At the HSE level, Hg5S2Se2Te (Imm2) shows a calculated band gap of 0.0 eV. At the r²SCAN level, NbRhAl$_{2}$ (P4/mmm, tetragonal) shows a DOS near E$_{F}$ (about ±0.2 eV) of 0.356 states/eV per atom, a mean Fermi speed of 5.201 10⁵ m/s, a G$_{VRH}$ of 92.85 GPa, a polycrystalline Young's modulus (Hill) of 237.2 GPa, a C11 of 311.5 GPa and a C12 of 103.9 GPa. At the GGA-PBEsol level, Ca4BiTe2Cl (I4/mmm) shows a cell volume per atom of 30 A^3/atom. At the GGA-PBEsol level, CsCl-type CaTe (1.5 GPa) shows a H − H(NiAs-type) of 229.0 meV atom⁻¹. According to GGA-PBEsol, BaYPd$_{2}$Al$_{4}$ (Amm2, orthorhombic) has a min. optical phonon freq. at Γ (imag. as negative) of 76.47 cm⁻¹, a λ$_{e}$-ph of 0.627 and an electron mean free path at 300 K of 3.785 nm. According to HSE, pyrite-type MgO$_{2}$ (-0.5% equibiaxial strain in (001)) has a calculated E$_{g}$^dir of 6.500 eV. In experiments on MgO2 (Pa-3), the optical gap is 4.41 eV (nanostructure, UV-Vis absorption). At the PET-OMat-S (machine-learned potential) level, Sn$_{2}$Ge$_{3}$ (R3m, rhombohedral) shows an E$_{form}$ of 0.0 eV per atom. According to TASK, LiYS$_{2}$ (I4$_{1}$/amd, tetragonal) has a calculated band gap of 3.2 eV. According to SOGGA, LaAu$_{2}$Cd$_{2}$ (I4/mmm, tetragonal) (fixed LaAu$_{2}$Ag$_{2}$ cell) has a DOS near E$_{F}$ (about ±0.2 eV) of 0.436 states/eV per atom. At the GGA-PBEsol level, hexagonal Ga2Cu3Dy (#191) shows a net magnetization of 0.8 Bohr magnetons per atom. According to DFT-LDA, Mn$_{2}$OsSi (Pmmm, orthorhombic) (+1.2% equibiaxial strain in (100)) (remark: doubtful) has a net magnetization of 0.5 Bohr magnetons per atom. At the GGA-PBEsol level, CdZn$_{4}$S$_{4}$Te (R3m, rhombohedral) shows an E$_{form}$ of -0.7 eV per atom. At the PET-OMat-S+D3(BJ) (machine-learned potential) level, HgZn$_{2}$SSe$_{2}$ (Imm2, orthorhombic) shows a G$_{VRH}$ of 22.23 GPa, a polycrystalline Young's modulus (Hill) of 59.37 GPa, a Poisson's ratio ν$_{H}$ in the Hill approximation of 0.335, a polycrystalline longitudinal elastic wave velocity v$_{l}$ of 3.836 km/s, an isotropic aggregate V$_{S}$ of 1.909 km/s and a θ$_{D}$ from the mean sound velocity of 222.2 K. According to r²SCAN, Ag$_{2}$PbSeTe$_{2}$ (Cmc2$_{1}$, orthorhombic) (fixed Ag$_{2}$SnSeTe$_{2}$ cell) has a DOS near E$_{F}$ (about ±0.4 eV) of 0.458 states/eV per atom. At the GGA-PBEsol level, Ti6Ga2BC (C2/m) shows an E$_{form}$ of -0.6 eV per atom. According to HSE, AlNbO$_{4}$ (F-43m, cubic) (remark: without LO-TO splitting) has a highest Γ-point phonon frequency of 1065 cm⁻¹. At the r²SCAN level, LaCo$_{2}$B$_{2}$ (I4/mmm, tetragonal) (-1% equibiaxial strain in (001)) (remark: without LO-TO splitting) shows a highest Γ-point phonon frequency of 619 cm⁻¹. According to PET-MAD-S 1.6 (machine-learned potential), Cs$_{3}$RbAu$_{2}$AsP (Pm, monoclinic) has a cell volume per atom of 35 A^3/atom. At the GGA-PBEsol level, tetragonal MgAg2SiTe4 (#121) shows an effective mass of electrons of 0.09 m_0. According to r²SCAN, YNaSTe (R3m, rhombohedral) (fixed YInSTe cell) has an average nearest-neighbor distance of 2.987 Å and a ⟨d$_{NN}$⟩ (Na site, 7-fold coordination) of 3.444 Å. According to r2SCAN+rVV10, ZrPbO$_{4}$ (I4$_{1}$md, tetragonal) has a reciprocal of the direction-averaged inverse hole effective mass of 1.849 m_0. At the HSE06+D3(BJ) level, ZrTiTe$_{4}$ (C2/m, monoclinic) (1 GPa) shows a calculated band gap of 0.0 eV. According to GGA-PBEsol, Ba$_{2}$ZnCd (P4/mmm, tetragonal) (remark: doubtful) has a direction-averaged ρλ of 14.55 10⁻¹⁶ Ω m². According to r²SCAN, In5As4Sb (I-4) (+1.2% shear strain between [001] and [110]) (remark: without LO-TO splitting) has a highest Γ-point phonon frequency of 220 cm⁻¹.